Comparing methods with experiment: lattice constant a

rock-salt LaN (Fm-3m): lab: 5.293 Å (rocksalt (NaCl)); 5.295 Å (NaCl type) | calculated: PBEsol 5.251 Å; PBE 5.307 Å; HSE06 5.285 Å
ZrS (P4/nmm): lab: 3.55 Å (tetragonal) | calculated: PBE 3.607 Å; r2SCAN 3.6 Å; LDA 3.56 Å
stannite Cu2CdSnS4 (I-42m): lab: 5.586 Å (stannite, 300 K); 5.593 Å (powder XRD); 5.59 Å (tetragonal); 5.592 Å (tetragonal) | calculated: PBEsol 5.537 Å; r2SCAN 5.584 Å; PBE 5.634 Å
RbLaSe2 (R-3m): lab: 4.431 Å (153 K, X-ray diffraction) | calculated: r2SCAN 4.466 Å; PBEsol 4.411 Å; HSE06 4.455 Å
16H polytype of CdI2 (P63mc): lab: 4.24 Å (diffraction) | calculated: HSE06+D3 4.275 Å
Tl4V2O7 (P-3m1): lab: 5.939 Å (293 K, diffraction) | calculated: PBE+U 6.092 Å; PBE 6.076 Å
Ru2FeSn (Fm-3m): lab: 6.186 Å (15 K, neutron powder diffraction); 6.2 Å (Heusler, 298 K); 6.202 Å (diffraction) | calculated: PBEsol 6.148 Å
cubic Mn3O4: lab: 8.7 Å (γ, cubic) | calculated: PBEsol 8.372 Å
kesterite-type Cu2ZnGeSe4: lab: 5.607 Å (powder XRD); 5.61 Å (X-ray diffraction); 5.609 Å (295 K, neutron powder Rietveld refinement); 5.603 Å (kesterite) | calculated: HSE06 5.639 Å; r2SCAN 5.599 Å; LDA 5.499 Å
Pt3Al (P4/mbm): lab: 5.465 Å (GaPt3 type, powder XRD with LaB6 standard) | calculated: r2SCAN 5.473 Å; PBEsol 5.452 Å
hexagonal K3Bi (P63/mmc): lab: 6.191 Å (LT, Na3As type) | calculated: PBE 6.224 Å; PBEsol 6.122 Å; r2SCAN 6.174 Å
NiAs-type VS (P63/mmc): lab: 3.36 Å (B8_1) | calculated: r2SCAN 3.176 Å; PBE 3.169 Å; PBEsol 3.119 Å
CePd2P2 (I4/mmm): lab: 4.16 Å (ThCr2Si2-type tetragonal, 300 K, powder XRD); 4.159 Å (ThCr2Si2-type tetragonal, 300 K, powder XRD); 4.156 Å (ThCr2Si2 type, X-ray powder diffraction) | calculated: PBE 4.106 Å
Ba6Ga5N (R-3c): lab: 7.905 Å (trigonal) | calculated: r2SCAN 7.901 Å
MgGa2Se4 (R-3m): lab: 3.95 Å | calculated: HSE06+D3 3.886 Å; r²SCAN+D3(BJ) 3.881 Å
GdPt2Sn (P63/mmc): lab: 4.532 Å (X-ray diffraction); 4.531 Å (diffraction) | calculated: PBEsol 4.529 Å